Simulation summary

1. triclinic C24H12B2N4S4 in P-1, no. 2, under 1.5 GPa: r2SCAN+D3(BJ) volume 11 Å3/atom; vs experiment: C24H12B2N4S4 (P-1) at ambient pressure: volume = 12.53 Å³/atom (173 K, diffraction)
2. monoclinic YSc2Al2N5 in C2/m, no. 12: DFT-r2SCAN volume 11 Å3/atom
3. cubic LiLaNiSi in F-43m, no. 216: B3LYP volume 18 Å3/atom
4. BaZrGeO5 in C2/c: DFT-PBEsol volume 15 Å3/atom